{"compound": "rubidium scandium sulfide RbScS2", "space_group": "#194", "method": "r2SCAN meta-GGA", "volume [Å³/atom]": 24.4, "measured": "RbScS2 (R-3m): volume = 23.98 Å³/atom (293 K, diffraction)"}